{"compound": "TiHf2SiC4", "space_group": "P3m1", "method": "optB88-vdW", "energy of formation [eV/atom]": -0.3}
{"compound": "Sn2ZnY", "space_group": "P4/nmm", "system": "(001)-plane biaxial strain: -1%", "method": "PBEsol", "volume [Å³/atom]": 22}
{"compound": "MgLiRbSe2", "space_group": "I-4m2", "method": "PBEsol", "volume [Å³/atom]": 26}
{"compound": "L12 Al3Ti", "space_group": "Pm-3m", "method": "HSEsol", "remark": "without LO-TO splitting", "top optical phonon [cm-1]": 361}
{"compound": "FeRhCoSi", "space_group": "F-43m", "method": "MACE-MPA-0 (machine-learned potential)", "lowest optical phonon at the zone centre (negative if imaginary) [cm⁻¹]": 189.0}
{"compound": "rhombohedral LaFeO3", "space_group": "R-3c", "method": "vdW-DF-C09", "density of states within about 0.2 eV of the Fermi level [states/eV per atom]": 0.617, "spin polarisation near the Fermi level [%]": -48.51, "largest spin moment on one atom [μB]": 3.160, "observed": "LaFeO3 (Pnma): ordered moment = 4.4 μB (for Fe, 110 K, neutron powder diffraction)"}
{"compound": "ZrHfLa2O7", "space_group": "Cm", "system": "P = 15 GPa", "method": "r2SCAN+D3(BJ)-ATM", "mean electronic relative permittivity": 4.863, "long-wavelength refractive index (mean over directions)": 2.205}
{"compound": "Ag2SrGeS4", "space_group": "I222", "method": "r2SCAN", "energy of formation [eV/atom]": -0.9}